DFT results

## AgB<sub>2</sub>O<sub>4</sub> in I-42d, No. 122
r²SCAN results
volume: 10 A^3/atom

## CsCu<sub>2</sub>SnCl<sub>8</sub> in P-1, No. 2
r2SCAN+rVV10 results
volume: 26 A^3/atom

## FeTiTe<sub>3</sub> in P2<sub>1</sub>/m, No. 11
r2SCAN+rVV10 results
volume: 27 A^3/atom

## Cs4U3NpS12 in Im-3m
r2SCAN+rVV10 results
volume: 28 A^3/atom

## NiIr2Sn4 in R-3m
r²SCAN results
volume: 20 A^3/atom

## Ca<sub>3</sub>Pd<sub>3</sub>Ga<sub>2</sub> in Cmcm, No. 63
r²SCAN results
volume: 21 A^3/atom

## Cs2KFeF6 in Fm-3m
r2SCAN+U results
volume: 18 A^3/atom

## Cu<sub>6</sub>GeTaS<sub>8</sub> in P6<sub>3</sub>mc, No. 186
r²SCAN results
volume: 19 A^3/atom

## MgNiAl in Imma
r²SCAN results
volume: 15 A^3/atom

## NH<sub>4</sub>VO(PO<sub>4</sub>)·H<sub>2</sub>O in P2<sub>1</sub>, No. 4
r2SCAN+U+rVV10 results
volume: 9 A^3/atom
expt.: volume = 9.38 Å³/atom (298 K, diffraction)

## Sr<sub>2</sub>PaCl<sub>8</sub> in C2/m, No. 12
r2SCAN+rVV10 results
volume: 30 A^3/atom

## C4H12Br4PtS2 in P21/c
r2SCAN+rVV10 results
volume: 14 A^3/atom
expt.: volume = 13.75 Å³/atom (100 K, diffraction)

## HfPd<sub>2</sub>Au<sub>2</sub> in C2/m, No. 12
r²SCAN results
volume: 17 A^3/atom

## Sc3HfFe8 in R3m
r²SCAN results
volume: 14 A^3/atom

## CuAl3As2Se2 in P-4m2
r²SCAN results
volume: 22 A^3/atom

## Tl<sub>2</sub>CuHgBr<sub>6</sub> in C2/m, No. 12
r2SCAN+rVV10 results
volume: 31 A^3/atom

## C<sub>8</sub>H<sub>8</sub>O<sub>6</sub>Zn in C2/c, No. 15
r2SCAN+rVV10 results
volume: 9 A^3/atom
expt.: volume = 9.61 Å³/atom (100 K, diffraction)

## CsCdRhBr6 in P312
r2SCAN+rVV10 results
volume: 36 A^3/atom

## Ba<sub>4</sub>LuMn<sub>3</sub>O<sub>12</sub> in R-3m, No. 166
r2SCAN+U results
volume: 14 A^3/atom

## RbAgVTe3 in P21/m
r2SCAN+rVV10 results
volume: 30 A^3/atom

## Ca<sub>3</sub>Rh<sub>2</sub>In<sub>3</sub> in P-62m, No. 189
r²SCAN results
volume: 24 A^3/atom

## Ti<sub>3</sub>Mo<sub>2</sub>Au in P4/mmm, No. 123
r²SCAN results
volume: 16 A^3/atom

## Pd2Pt9Cu in P4/mmm
r²SCAN results
volume: 15 A^3/atom

## Ca<sub>12</sub>Cu<sub>6</sub>In in Im-3, No. 204
r²SCAN results
volume: 29 A^3/atom